Simulation summary

Compound & Symmetry & Case & Theory & Remark & Result & experiment \\
\hline
Au6Mg & P4/mmm & neutral vacant Au site (Va_{Au}) (8-fold site), periodic cell with 28 atoms & r²SCAN & - & average DOS within approximately ±0.4 eV of the Fermi level 0.259 states/eV per atom & - \\
Sb2SSeTe & P1 & neutral vacant Te site (Va_{Te}) (site 1 of 3), 30-atom simulation cell, with respect to the elemental phases & MACE-MPA-0+D3(BJ) (machine-learned potential) & - & formation energy 1.0 eV & - \\
CdTlSb & Pnma & (010) surface plane, 7.4 Å thick film & vdW-DF-C09 & - & ionization potential (IP) 4.1 eV & - \\
Cu6SnO8 & Fm-3m & - & DFT-LDA & - & average DOS within approximately ±0.4 eV of the Fermi level 0.424 states/eV per atom & - \\
Cu5Pd4 & I4/mmm & (100) surface plane, 8.0 Å thick film & HISS & - & work function Φ 4.7 eV & - \\
Ga2CuIr2MnTi2 & P-4m2 & - & HSE & - & average DOS within approximately ±0.4 eV of the Fermi level 0.242 states/eV per atom & - \\
Zn2IrTa & I-4m2 & (100) surface plane, 4.2 Å thick film & HSE & doubtful: it includes the strain energy of another functional's geometry & surface energy γ 1.9 J m-2 & - \\
Nb3B4 & C2/m & Ti on the Nb site (Ti_{Nb}) (7-fold site), 1 out of 15 & HSE & - & average DOS within approximately ±0.4 eV of the Fermi level 0.239 states/eV per atom & - \\
GaPd2MgSr & I-4m2 & (100) surface plane, 6.3 Å thick film & HISS+SOC & doubtful: it includes the strain energy of another functional's geometry & surface energy γ 0.9 J m-2 & - \\
ZnAgCr4Se8 & F-43m & - & MS0 & - & magnetization M 0.8 μB per atom & - \\
Cu2MgSiS4 & Pmn21 & Pt on the Cu site (Pt_{Cu}), 6.25% Pt doping & optB88-vdW & - & computed maximum gap around the Fermi energy 1.762 eV; computed energy gap between occupied and unoccupied states 0.150 eV & undoped Cu2MgSiS4 (orthorhombic, Pmn21): band gap = 3.2 eV \\
hexagonal lanthanum(III) oxide & P-3m1 & Eu on the La site (Eu_{La}), 1 out of 18 & DD-r2SCANH & doubtful & computed maximum gap around the Fermi energy 4.381 eV & undoped La2O3 (P-3m1): band gap = 5.34 eV (optical spectra) \\